Calculated properties

Task: estimate the PBEsol result for FeCoNi<sub>2</sub> (#51) (fixed FePtNi<sub>2</sub> cell).
Answer: spin polarization near E<sub>F</sub> -64.83 % and maximum site-projected spin moment 2.896 μB

Task: estimate the GLLB-SC result for a 2D form of PbSe (lead monoselenide).
Answer: theoretical bandgap 2.23 eV

Task: estimate the PBEsol result for Zn<sub>4</sub>Ga<sub>2</sub>O<sub>7</sub> (#194).
Answer: C33 279.5 GPa, C44 45.07 GPa, Poisson's ratio (Voigt–Reuss–Hill average) 0.365, longitudinal sound velocity v<sub>l</sub> (polycrystalline) 6.276 km/s, speed of sound (shear waves, polycrystal) 2.894 km/s and Debye temperature from elastic constants 433.4 K

Task: estimate the PBEsol result for Ba<sub>2</sub>Mn<sub>2</sub>As<sub>2</sub>O (#194) (remark: not the ground state).
Answer: density of states N(E) averaged over approximately E<sub>F</sub> ± 0.4 eV 0.379 states/eV per atom, spin polarization near E<sub>F</sub> -19.74 %, VRH shear modulus G 31.79 GPa, polycrystalline Young's modulus (Hill) 79.90 GPa, C11 99.14 GPa and C12 49.48 GPa

Task: estimate the PBE result for ordered W<sub>0.8</sub>Mo<sub>0.2</sub>N (#8).
Answer: V/N 10.4 Å³ per atom

Q: What does PBE give for ZrCo<sub>3</sub>B<sub>2</sub> (#191) (+2% [11-20] uniaxial strain) (remark: without LO-TO splitting)?
A: The highest optical phonon frequency at Γ is 659 cm^-1.

Task: estimate the PBE+D3(BJ) result for W2SSe3 (P3m1).
Answer: V/N 19.2 Å³ per atom

Q: What does PBE give for CuInAl (#38) (+1% [100] uniaxial strain)?
A: The density of states N(E) averaged over approximately E<sub>F</sub> ± 0.4 eV is 0.346 states/eV per atom, the E<sub>strained</sub> − E<sub>unstrained</sub> is 0.497 meV atom⁻¹ and the uniaxial stress (tension positive) is 0.870 GPa.

Task: estimate the EAM (force field) result for CoAgCu<sub>6</sub> (#123).
Answer: frequency of the lowest Γ-point optical mode (negative values denote imaginary frequencies) 84.06 cm^-1

Q: What does optB88-vdW give for body-centered tetragonal indium metal?
A: The density of states N(E) averaged over approximately E<sub>F</sub> ± 0.4 eV is 0.490 states/eV per atom and the maximum zone-centre vibrational frequency of the computational cell is 86.51 cm^-1.

Q: What does HSE06@PBE give for beta-YPS?
A: The theoretical bandgap is 6.69 eV.

Task: estimate the r2SCAN result for a 2D form of ordered Cd<sub>0.5</sub>Hg<sub>0.5</sub>Br<sub>2</sub>.
Answer: CBM depth below vacuum 4.80 eV

Experiment gives CuInO2 (R-3m) at ambient pressure a volume of 13.60 Å³/atom (diffraction).
Task: estimate the PBEsol result for CuInO<sub>2</sub> (copper indium oxide) (#36) (at 2.5 GPa).
Answer: V/N 12.8 Å³ per atom

Q: What does PET-OMAD-S (machine-learned potential) give for LiW<sub>2</sub>O<sub>4</sub> (#227) (at 9 GPa)?
A: The V/N is 9.7 Å³ per atom.

Q: What does PBEsol give for In<sub>2</sub>GaAlO<sub>6</sub> (#8) (sheared by +2.25% between the [100] and [010] axes)?
A: The E<sub>strained</sub> − E<sub>unstrained</sub> is 1.199 meV atom⁻¹ and the shear stress is 1.405 GPa.

As measured, Ag3Sn (Pmmn) has a volume of 18.49 Å³/atom (diffraction).
Q: What does PBE+D3 give for Ag<sub>3</sub>Sn (#187)?
A: The V/N is 19.4 Å³ per atom.

When LaOCl (P4/nmm) is measured, the volume is 19.46 Å³/atom (diffraction).
Q: What does SCAN give for LaOCl (lanthanum oxide chloride) (#129)?
A: The V/N is 19.5 Å³ per atom.

Task: estimate the rev-vdW-DF2 result for MnPS3 (C2/m) (remark: doubtful).
Answer: directionally averaged hole effective mass (harmonic mean) 1.055 m_0

Task: estimate the PBE+U result for MnZnOS (#156).
Answer: theoretical bandgap 0.63 eV

Q: What does PBE give for MnNiCl<sub>4</sub> (#65) (sheared by +0.75% between the [001] and [010] axes)?
A: The average nearest-neighbor distance ⟨d<sub>NN</sub>⟩ is 2.432 Å, the min. Mn–1NN distance is 2.467 Å and the largest Mn–ligand distance in the first coordination shell is 2.547 Å.

When SiC (P63mc) is measured, the electronic permittivity is 6.78 (4H, along c).
Task: estimate the PBEsol result for 4H-carborundum.
Answer: frequency of the lowest Γ-point optical mode (negative values denote imaginary frequencies) 188.5 cm^-1 and ε<sub>∞</sub> (isotropic average) 7.195

As measured, Re (P63/mmc) at ambient pressure has a volume of 14.71 Å³/atom (diffraction).
Task: estimate the LDA result for hexagonal close-packed rhenium (at 5 GPa).
Answer: V/N 14.2 Å³ per atom

When Si0.5Ge0.5 (alloy, amorphous) is measured, the optical gap is 1.45 eV (film, hydrogenated a-Si,Ge:H, about 50 at.% Ge, glow discharge, Tauc plot).
Q: What does HSE06@PBE give for zinc-blende SiGe (F-43m) (at 4 GPa)?
A: The theoretical bandgap is 0.99 eV.

Task: estimate the PBEsol result for ordered HgS<sub>0.25</sub>Se<sub>0.75</sub> (#156) (-2.4% (0001) biaxial strain).
Answer: E<sub>strained</sub> − E<sub>unstrained</sub> 8.678 meV atom⁻¹ and mean in-plane stress (negative in compression) -2.027 GPa

Task: estimate the GFN1-xTB (tight binding) result for Ag<sub>5</sub>FCl<sub>4</sub> (#139).
Answer: V/N 21.9 Å³ per atom

Task: estimate the PBEsol result for Ti<sub>3</sub>Ni<sub>3</sub>Al<sub>2</sub> (#6) (+2% (001) biaxial strain).
Answer: lattice parameter a 5.162 Å, b lattice parameter 4.253 Å, unit cell dimension c 5.259 Å, theoretical density 5.740 g/cc, average nearest-neighbor distance ⟨d<sub>NN</sub>⟩ 2.532 Å and min. Al–1NN distance 2.497 Å

Task: estimate the PBE result for TaNbTe<sub>5</sub> (#6).
Answer: V/N 36.1 Å³ per atom

Q: What does PET-MAD-S 1.6 (machine-learned potential) give for Li<sub>5</sub>CuCl<sub>6</sub> (#12)?
A: The enthalpy of formation is -1.81 eV atom⁻¹.

Task: estimate the r2SCAN result for ordered InTe<sub>0.5</sub>S<sub>0.5</sub> (#166).
Answer: density of states N(E) averaged over approximately E<sub>F</sub> ± 0.2 eV 0.496 states/eV per atom and average band velocity magnitude at E<sub>F</sub> 6.990 10⁵ m/s

Q: What does MACE-MPA-0 (machine-learned potential) give for Sr2ZrNbO6 (P4/mmm)?
A: The bulk modulus K is 159 GPa.

Task: estimate the PBEsol result for Mn<sub>3</sub>CuAs<sub>2</sub> (#99) (+2.4% [110] uniaxial strain).
Answer: net spin moment 1.11 μB/atom

Q: What does r2SCAN give for Pd<sub>2</sub>Ni<sub>3</sub> (#71) (spin-polarized, FM)?
A: The net spin moment is 0.60 μB/atom.